Computed values

We ran PET-OMat-S (machine-learned potential) on hexagonal Mn₂Rh₃Ge (P6₃/mmc) (remark: not the ground state) and found that its C44 is 31.58 GPa, its Voigt-Reuss-Hill Poisson ratio ν_VRH is 0.344, its longitudinal wave velocity of the polycrystalline aggregate is 5.022 km/s, its transverse sound velocity vt of the polycrystalline aggregate is 2.451 km/s and its θD from elastic constants is 330.6 K. We ran GW (G0W0 from HSE06) on trigonal BaAuAlF₆ (P312) (P = 1.5 GPa) and found that its theoretical bandgap energy is 5.46 eV. When tetragonal HfGeSe₄ (I4₁/a) is calculated with LDA, the theoretical bandgap energy is 0.00 eV. We ran r2SCAN+D3(BJ) on monoclinic tantalum(IV) telluride (C2/m) (P = 4.5 GPa) and found that its lattice parameter along the a axis is 14.22 Å, its cell length b is 3.591 Å, its lattice parameter c is 9.104 Å, its density is 9.917 g/cm^3, its average nearest-neighbor distance is 2.714 Å and its smallest first-neighbour distance of tantalum is 2.646 Å. In the lab, TaTe2 (C2/m) shows a = 14.76, b = 3.63, c = 9.32 Å (X-ray diffraction at room temperature, on the paper's own axes). In the lab, TaTe2 (C2/m) at ambient pressure shows a density of 9.4 g/cm³. When trigonal Mg₂CdZnS₄ (P3m1) is calculated with HSE06, the theoretical bandgap energy is 3.04 eV. When monoclinic Sc₂CuAgO₄ (C2/m) (P = 3 GPa) is calculated with r²SCAN, the atomic volume is 13.1 Å³/atom. When rhombohedral PtCo₂Ni₂Si₁₀ (R3m) (P = 3 GPa) is calculated with optB88-vdW, the theoretical bandgap energy is 0.00 eV. When cubic Ti₆IrPt (Pm-3) is calculated with v2-sregTM, the theoretical bandgap energy is 0.00 eV. We ran PBEsol on rhombohedral Sr₂TaZrO₆ (R-3) and found that its formation energy from the elements is -3.16 eV per atom. When CdI2-type iron dibromide (parallel spins) is calculated with r2SCAN+rVV10, the theoretical bandgap energy is 0.00 eV. When tetragonal ScTi₄In₅ (P4/mmm) is calculated with PBEsol (remark: doubtful), the density of electronic states g(E) within roughly 0.2 eV on either side of the Fermi level is 0.794 states/eV per atom. When monoclinic CsKGe₂H₆ (Pm) (constrained to the RbKGe₂H₆ lattice) is calculated with PBEsol, the VRH shear modulus G is 7.34 GPa, the Young's modulus E in the Hill approximation is 19.33 GPa, the Voigt-Reuss-Hill Poisson ratio ν_VRH is 0.317, the longitudinal wave velocity of the polycrystalline aggregate is 2.943 km/s and the transverse sound velocity vt of the polycrystalline aggregate is 1.522 km/s.